DFT results

We ran PBEsol+SOC on RbCo2P2 (#139) and found that its density of states within about 0.2 eV of the Fermi level is 0.462 states/eV per atom. When CaIn2PbI3Br3 (#1) is calculated with r2SCAN+SOC, the volume is 40.8 Å³/atom. We ran PET-OMat-S (machine-learned potential) on CoRuAg (I4mm) and found that its elastic constant C44 is 78.23 GPa, its Poisson's ratio (Hill average) is 0.287, its longitudinal speed of sound in a polycrystal is 4.728 km/s, its transverse speed of sound in a polycrystal is 2.582 km/s and its elastic Debye temperature is 354.6 K. We ran r2SCAN meta-GGA on MgCdZnS3 (#8) (remark: without LO-TO splitting) and found that its top optical phonon is 351 cm-1. When Cs3PO2S2 (#44) is calculated with HSE06 hybrid DFT, the theoretical band gap is 4.20 eV. We ran HSE06 hybrid DFT on GdPdZn2Al (#44) and found that its lowest optical phonon at the zone centre (negative if imaginary) is 81.03 cm⁻¹. We ran r2SCAN meta-GGA on InGa2N2As (Imm2) (-0.75% biaxial strain in the (001) plane) and found that its theoretical band gap is 0.00 eV. When CaPtGeSi2 (#107) is calculated with MS2, the theoretical band gap is 0.00 eV. When Sc4Rh4TeS3 (#215) is calculated with r2SCAN+D3(BJ)-ATM, the volume is 17.9 Å³/atom. We ran optB86b-vdW on Pd3WSe5 (R3) and found that its density of states within about 0.2 eV of the Fermi level is 0.477 states/eV per atom. We ran SCAN on TiSn3SSe7 (P3m1) and found that its mean electron mass is 0.72 m_e. We ran PET-OMat-S (machine-learned potential) on TiIrCoAl (F-43m) (remark: without LO-TO splitting) and found that its top optical phonon is 316 cm-1. We ran PET-OMAD-S (machine-learned potential) on Mg2LuAg (#216) and found that its bulk modulus is 54 GPa. We ran r2SCAN meta-GGA on cobalt distannide (CoSn2) (#140) (+1.2% uniaxial deformation along [100]) and found that its volume is 18.1 Å³/atom. Experiment gives unstrained CoSn2 (I4/mcm) a volume of 18.42 Å³/atom (diffraction). When Rb2PbCd2Se4 (C2/m) is calculated with PET-OMat-S+D3(BJ) (machine-learned potential), the volume is 30.7 Å³/atom. When LaRu2SiAs (#107) is calculated with PET-MAD-S 1.6 (machine-learned potential), the volume is 18.2 Å³/atom. We ran SCAN+rVV10 on MnCu4In (#216) and found that its net moment is 0.70 μB/atom. We ran HSE06+D3(BJ) on HgP2 (P63/mmc) (at 4 GPa) and found that its density of states within about 0.2 eV of the Fermi level is 0.138 states/eV per atom. When TaRh2Ru (#123) is calculated with PET-OMat-S (machine-learned potential), the lowest optical phonon at the zone centre (negative if imaginary) is 123.9 cm⁻¹. We ran PET-OMat-S (machine-learned potential) on barium calcium tungstate (Ba2CaWO6) (#12) (+1% uniaxial deformation along [001]) and found that its energy relative to the unstrained cell is 0.675 meV/atom and its uniaxial stress, positive in tension is 1.429 GPa. We ran PBEsol+D3(BJ)+U on Rb2Zn2OSe2 (#12) (-2% uniaxial deformation along [100]) and found that its theoretical band gap is 2.06 eV. When Zr3FeRh2 (#123) is calculated with r2SCAN meta-GGA, the density of states within about 0.2 eV of the Fermi level is 0.739 states/eV per atom, the spin polarisation near the Fermi level is 18.18 % and the largest spin moment on one atom is 1.922 μB. When wurtzite gallium(III) phosphide (#186) is calculated with PBEsol on HSE06 bands + spin-orbit coupling, the electron mobility at 300 K (mean over directions) is 188.9 cm²/(V s), the electron mobility at 300 K (in the basal plane) is 206.2 cm²/(V s), the electron mobility at 300 K (along c) is 154.5 cm²/(V s), the electron mobility at 300 K (in the strained plane, on average) is 180.3 cm²/(V s), the electron mobility at 300 K (normal to the strained plane) is 206.1 cm²/(V s) and the hole mobility at 300 K (mean over directions) is 238.5 cm²/(V s). In the lab, GaP (phase not stated) shows a hole mobility of 150 cm²/(V s) (298 K, intrinsic, nominal value). In the lab, GaP (zincblende, F-43m) shows an electron mobility of 200 cm²/(V s) (300 K) and an electron mobility of 200 cm²/(V s) (300 K, donor density about 1e15 cm-3). When AgAlSiTe4 (#82) is calculated with r2SCAN meta-GGA, the elastic Debye temperature is 198.8 K. We ran HSE06 hybrid DFT on Sc2Ti2O7 (C2/m) (on the lattice of Sc2Si2O7) and found that its theoretical smallest direct gap is 5.460 eV. When V2TaCrNb2C6 (#5) is calculated with GGA-PBEsol (remark: not the ground state), the density of states within about 0.4 eV of the Fermi level is 0.544 states/eV per atom, the spin polarisation near the Fermi level is 10.54 %, the highest zone-centre vibration of the computed cell is 753.2 cm⁻¹ and the largest spin moment on one atom is 1.124 μB. When RbK2OCl (#127) is calculated with SevenNet-l3i5 (machine-learned potential), the lowest optical phonon at the zone centre (negative if imaginary) is 35.53 cm⁻¹. When SrCaAuSb (#216) is calculated with r2SCAN meta-GGA, the theoretical band gap is 0.71 eV. When ZrGaAl (#129) is calculated with MACE-MPA-0 (machine-learned potential), the bulk modulus is 106 GPa. When Ta2Mo2C3 (#160) is calculated with r2SCAN meta-GGA, the density of states within about 0.2 eV of the Fermi level is 0.446 states/eV per atom. We ran r2SCAN meta-GGA on AuBiO2 (#11) and found that its volume is 17.5 Å³/atom. We ran r2SCAN+SOC on Cu3AuN (#221) and found that its volume is 12.0 Å³/atom.